Computed values

In₂SeS (P6₃mc) (at 4 GPa) was studied in HSE06@PBE, where its calculated Eg equals 1.49 eV.

Within PBE0, SnGeSeTe (Pmn21) (+1.5% biaxial strain in the (010) plane) is found to have a calculated Eg of 1.46 eV.

SiGe (Cm) was studied in r²SCAN, where its calculated Eg equals 0.69 eV. Measurements on Si0.5Ge0.5 (alloy, amorphous) find an optical gap of 1.45 eV (film, hydrogenated a-Si,Ge:H, about 50 at.% Ge, glow discharge, Tauc plot).

MgZn2O3 (Imm2) (-2% uniaxial strain along [010]) was studied in PBE, where its calculated Eg equals 1.43 eV. Experimentally, MgZn2O3 (alloy, P63mc) has a band gap of 3.99 eV (film, optical transmission).